First-principles data

1. CdGeO$_{3}$ (Pnma), on the lattice of CdSnO3: r2SCAN meta-GGA mean distance to the nearest neighbour 2.043 Å, mean distance from the Ge site to its 6 nearest neighbours 2.035 Å
2. SnScBa$_{2}$O$_{6}$ (P4/mmm), P4/mmm order with 33% unlike pairs: HSE06 hybrid DFT calculated band gap 0.00 eV
3. Mn$_{4}$V$_{3}$Ti (Fmmm): DFT (PBEsol) energy of formation -0.32 eV/atom
4. W4MoGe3 (I4/mcm): PET-MAD-S 1.6 (machine-learned potential) energy of formation 0.16 eV/atom
5. B5Al3PSb7 (Pmm2), -2.4% uniaxial strain along [100]: WC density of states within about 0.4 eV of the Fermi level 0.101 states/eV per atom
6. CdScAu (P-62m), on the lattice of MgScAu: r2SCAN+SOC density of states within about 0.2 eV of the Fermi level 0.702 states/eV per atom
7. In$_{2}$Pd$_{4}$Mg$_{3}$ (P$\bar{3}$m1): MACE-MPA-0 (machine-learned potential) elastic constant C44 26.89 GPa, Poisson's ratio (Hill average) 0.358, longitudinal speed of sound in a polycrystal 3.999 km/s, transverse speed of sound in a polycrystal 1.878 km/s, elastic Debye temperature 242.5 K
8. BiCoHf$_{3}$ (P2$_{1}$/m): r2SCAN meta-GGA calculated band gap 0.00 eV
9. B8 BeTe, at 10 GPa: DFT-LDA density of states within about 0.2 eV of the Fermi level 0.159 states/eV per atom, mean Fermi velocity 5.979 10⁵ m/s
10. ordered Sr$_{0.5}$Ca$_{0.5}$SO$_{4}$ (R$\bar{3}$): HSE06+BSE binding energy of the lowest direct exciton 1.141 eV, refractive index at 589 nm with excitons 1.709
11. In$_{2}$Au$_{4}$SbBi (Cmme): DFT (PBEsol) volume 23.0 Å³/atom
12. PbTl2Se2O8 (R-3m): HSE06 hybrid DFT calculated smallest direct gap 5.119 eV, shear modulus (Hill average) 7.03 GPa, Young's modulus (Hill average) 18.99 GPa, elastic constant C11 39.46 GPa, elastic constant C12 29.46 GPa, elastic constant C13 10.54 GPa
13. ordered Ba$_{0.5}$Sr$_{0.5}$TaO$_{3}$ (P4/mmm): r2SCAN+rVV10 (remark: doubtful: it includes the strain energy of another functional's geometry) energy of formation -3.23 eV/atom
14. Sn$_{6}$S$_{2}$PoTe$_{3}$ (C2/m), +2.25% uniaxial strain along [010]: DFT (PBEsol) energy relative to the unstrained cell 1.784 meV/atom, uniaxial stress, positive in tension 0.860 GPa
15. NiNb$_{3}$O$_{8}$ (Cm): r2SCAN+rVV10 density of states within about 0.4 eV of the Fermi level 0.191 states/eV per atom, spin polarisation near the Fermi level -5.33 %, largest spin moment on one atom 1.664 μB
16. Ge$_{2}$Se$_{5}$ (C2/m): mTASK (remark: doubtful) hole mass (harmonic mean over directions) 0.451 m_e
17. SbPSe (P4/nmm): DFT-LDA density of states within about 0.2 eV of the Fermi level 0.449 states/eV per atom
18. Mo$_{2}$ZrO$_{8}$ (P$\bar{3}$m1): rev-vdW-DF2 (remark: doubtful) hole mass (harmonic mean over directions) 3.221 m_e
19. Ni$_{3}$Au$_{3}$Co (Imm2): PET-OMat-S (machine-learned potential) volume 14.0 Å³/atom
20. NiSrSO$_{6}$ (P312): MACE-MPA-0+D3(BJ) (machine-learned potential) lowest optical phonon at the zone centre (negative if imaginary) 110.8 cm⁻¹
21. AlPt$_{5}$Ge (P4/mmm), on the lattice of Pt5InGe: DFT (PBEsol) calculated band gap 0.00 eV
22. Sn$_{2}$CuPd$_{9}$ (P4/mmm): r2SCAN meta-GGA reflectance at 589 nm 66.77 %, refractive index at 589 nm 2.338, extinction coefficient at 589 nm 4.124, extinction coefficient at 193 nm 1.595
23. K2NiF4-type NiRb$_{2}$F$_{4}$, spins up-up-down: AM05 largest spin moment on one atom 1.653 μB, energy relative to the parallel start 0.089 meV per Ni atom
24. Nb2CoCu (I4/mmm): DFT (PBEsol) lowest optical phonon at the zone centre (negative if imaginary) 112.6 cm⁻¹
25. FeRh4AuGa2 (P4/mmm): r2SCAN meta-GGA volume 14.1 Å³/atom
26. antiperovskite Lu3AlC (Pm-3m): DFT (PBEsol) bulk modulus 94 GPa
27. CaCu$_{2}$SiTe$_{4}$ (I$\bar{4}$2m): B3LYP calculated band gap 2.20 eV
28. Ti (P6/mmm), +1% uniaxial strain along [0001], other dimensions held: TPSS calculated band gap 0.00 eV; vs lab value: unstrained Ti (P63/mmc): band gap 0 eV (a metal, no gap)
29. Fe$_{5}$BSi$_{2}$ (I4/mcm): r2SCAN meta-GGA calculated band gap 0.00 eV
30. In5AlP2As4 (P4mm), -1% uniaxial strain along [110]: HSE06 hybrid DFT calculated band gap 0.00 eV
31. Ar (R$\bar{3}$m): WC (remark: doubtful: it includes the strain energy of another functional's geometry) energy relative to the fcc structure 2.61 meV/atom
32. IrRu$_{5}$Nb$_{2}$ (Pmmm): PET-OMat-S (machine-learned potential) shear modulus (Hill average) 127.0 GPa, Young's modulus (Hill average) 327.5 GPa, Poisson's ratio (Hill average) 0.289, longitudinal speed of sound in a polycrystal 5.897 km/s, transverse speed of sound in a polycrystal 3.211 km/s, elastic Debye temperature 433.5 K